Computed values

| Crystal | Space group | Case | Theory | Result | observed |
|---|---|---|---|---|---|
| beta-cesium chloride | - | - | PBEsol | V/N 41 Å³/atom | volume = 43.24 Å³/atom (diffraction) |
| InAl6Sb7 | R3m, rhombohedral | - | HSE06 | calculated largest E_g near the Fermi energy 1.446 eV; calculated highest occupied to lowest unoccupied eigenvalue gap 1.446 eV | - |
| BaTl2S2 | R-3m, rhombohedral | point defect Cd_Tl, substitution level 1/14 | r2SCAN+rVV10 | net magnetic moment of the simulation cell (spin only) 1 Bohr magnetons; highest spin moment of any atom 0.161 Bohr magnetons | - |
| Zr2VN2 | C2/m, monoclinic | - | r2SCAN+SOC | near-Fermi-level density of states (DOS, window half-width ≈ 0.2 eV) 0.391 states/eV per atom | - |
| ZrNb2C3 | Immm, orthorhombic | (010) face, 4.5 Å thick film | PBEsol | vacuum work function 3.3 eV | - |
| D03 Fe3Ge | - | point defect Ni_Ge, substitution level 1/8 | r2SCAN | substitutional energy 0.1 eV | - |
| ordered Ge1.5Si1.5C2 | Imm2, orthorhombic | point defect P_Ge (site 1 of 3), substitution level 1/15 | LDA | near-Fermi-level density of states (DOS, window half-width ≈ 0.4 eV) 0.161 states/eV per atom | - |
| MnIrCoAl | F-43m | (110) surface, 8.3 Å film | PBEsol | average nearest-neighbor distance 2.461 angstrom; slab thickness d between the centres of the outermost atoms 6.402 angstrom; shortest interatomic distance d_min 2.376 angstrom | - |